1. triclinic O3I (space group P-1, no. 2), two-dimensional (2D) nanosheet, 1 layer: PBE+D3(BJ) cleavage energy Ecl 0.30 J/m^2
2. (11-20) rhombohedral TiWCP surface (space group R3m, no. 160), 6.3 Å film: PBEsol DOS within ~0.2 eV of EF 0.710 states/eV per atom
3. (010) monoclinic BaPCl surface (space group Cc, no. 9), 4.7 Å film: PBEsol valence band maximum below the vacuum level 3.74 eV
4. Bi3SbTe6 (space group Pm), sheet, 3 layers: PBE+D3(BJ) computed lowest direct bandgap 0.408 eV
5. orthorhombic FeCo2 (space group Cmcm, no. 63): PBEsol length of lattice vector a 2.444 Å, unit-cell edge length b 12.88 Å, lattice parameter c 4.067 Å, theoretical density 9.015 g cm⁻³, average nearest-neighbor distance 2.440 Å, shortest interatomic contact 2.438 Å
6. orthorhombic Fe2CoNi (space group Imm2, no. 44): PET-OMat-S (machine-learned potential) (remark: without LO-TO splitting) highest phonon wavenumber at q = 0 (without LO–TO splitting) 297 cm⁻¹
7. BiSbSeTe2, two-dimensional (2D) nanosheet: PBE CBM depth below vacuum 4.49 eV
8. zinc-blende InAs (space group F-43m, no. 216): PW91 mean atomic volume 29.4 Å³ per atom; vs expt.: volume = 27.79 Å³/atom (diffraction)
9. (110) cubic AlP surface, 7.7 Å film: HSE06 computed lowest direct bandgap 2.500 eV; vs expt.: bulk AlP (F-43m): smallest direct gap = 3.56 eV (300 K)
10. trigonal Hf3SeS5 (space group P31m, no. 157): LDA (remark: doubtful: it includes the strain energy of another functional's geometry) formation energy -1.63 eV/atom
11. hexagonal PdNi (space group P-6m2, no. 187): PET-OMat-S (machine-learned potential) lowest Γ-point phonon frequency excluding acoustic modes (imaginary reported as negative) 112.8 cm⁻¹
12. (110) tetragonal CoCuAl2 surface (space group P4/mmm, no. 123), 4.0 Å film: LDA (remark: doubtful) workfunction 4.70 eV
13. hexagonal W3AlC2 (space group P6_3/mmc, no. 194): LDA compression modulus 261 GPa
14. orthorhombic AlIn3P3As (space group Amm2, no. 38): PBEsol ΔH_mix relative to In4P3As (Amm2) and Al4P3As (Amm2) 19.74 meV per atom
15. cubic Ta3Pb (space group Pm-3n, no. 223), substitutional Nb impurity at the Ta site, 16.7% Nb: revTPSS (remark: doubtful) DOS within ~0.4 eV of EF 0.898 states/eV per atom
16. orthorhombic MnZnPd2 (space group Pmmm, no. 47): PBE net spin moment 1.10 Bohr magnetons per atom